Calculated properties

r2SCAN meta-GGA run on Li₂CuSbS₄ (No. 7) finished: median energy of optical excitations = 5.136 eV
r²SCAN+rVV10 run on C5Cl3MnO5Sn (P21/c), -2% biaxial strain in the (001) plane finished: a = 13.52 Å, cell length b = 12.67 Å, lattice constant c = 12.94 Å, volumetric mass density = 2.542 g/cc, average nearest-neighbor distance = 1.506 Å, shortest bond length from Mn to its first coordination sphere = 1.817 Å; vs lab value: C5Cl3MnO5Sn (P21/c): a = 14.1, b = 13.38, c = 13.27 Å (crystal structure determination, on the paper's own axes)
rev-vdW-DF2 run on Mo₂VReS₈ (No. 44), under biaxial strain of -2.4% in the (010) plane finished: mean atomic volume = 17 Å³ per atom
GGA-PBEsol run on lanthanum monogermanide (No. 194), NiAs-type starting geometry finished: formation enthalpy = -0.5 eV/atom
GGA-PBEsol run on NiCu₂Al₄ (No. 65) finished: formation enthalpy = -0.3 eV/atom
GGA-PBEsol run on Ni₂Co₃Pd₂ (No. 12) finished: formation enthalpy = 0.1 eV/atom
PBEsol+SOC run on Ag₂Cu₇ (No. 162) finished: density of states within about 0.2 eV of the Fermi energy = 0.288 states/eV per atom
HLE17 run on GdCdAsO (No. 129), under biaxial strain of -2.4% in the (001) plane finished: net magnetization = 1.8 Bohr magnetons per atom